DFT results

PBEsol run on B2 Fe3 U1 (No. 191), biaxially strained by +4.5% in the (0001) plane finished: volume = 11 Å^3/atom; vs measured: unstrained B2 Fe3 U1 (P6/mmm): volume = 11.04 Å³/atom (diffraction)
PBEsol run on In4 O9 Y2 (No. 8) finished: volume = 13 Å^3/atom
PBEsol run on Al2 O6 W1 (No. 162) finished: volume = 9 Å^3/atom
HSE06+D3 run on C1 S2 (No. 64), biaxially strained by +1.5% in the (010) plane finished: volume = 30 Å^3/atom
MS2 run on Co3 Mn1 Y2 (No. 166) (remark: doubtful) finished: volume = 16 Å^3/atom
optB88-vdW run on L10 PtFe (P4/mmm), -0.8% biaxial strain in the (001) plane (remark: not the ground state) finished: volume = 14 Å^3/atom; vs measured: unstrained PtFe (P4/mmm): volume = 13.80 Å³/atom (diffraction)
HSE06 run on GaAl4As4Sb (Imm2), -0.75% biaxial strain in the (001) plane finished: volume = 24 Å^3/atom
PET-MAD-S 1.6+D3(BJ) (machine-learned potential) run on HfZr2Se6 (P-31c), +2% biaxial strain in the (0001) plane finished: volume = 26 Å^3/atom
r2SCAN run on Ge1 Hf1 O8 Si2 (No. 143), biaxially strained by +0.8% in the (0001) plane finished: volume = 19 Å^3/atom
HSE06+D3 run on C3H3BrN2O3 (No. 11), at p = 2 GPa finished: volume = 11 Å^3/atom
PET-OMAD-S (machine-learned potential) run on Hg2 S4 Te1 Zn3 (No. 160) finished: volume = 23 Å^3/atom
r2SCAN run on Ba1 Mo1 S4 (No. 88), biaxially strained by +2.4% in the (001) plane finished: volume = 29 Å^3/atom
PET-OMat-S (machine-learned potential) run on Sr2TiRuO6 (I4/mmm) finished: volume = 12 Å^3/atom
PET-OMAD-S (machine-learned potential) run on C1 Ge5 Si10 (No. 156), biaxially strained by +2% in the (0001) plane finished: volume = 20 Å^3/atom
r2SCAN run on Pd, biaxially strained by -1.5% in the (111) plane finished: volume = 15 Å^3/atom; vs measured: unstrained Pd (Fm-3m): volume = 14.75 Å³/atom (diffraction)
r2SCAN+SOC run on As3 Ba2 Cu3 Sr1 (No. 155), R32-type order, 67% pairs of dissimilar atoms finished: volume = 24 Å^3/atom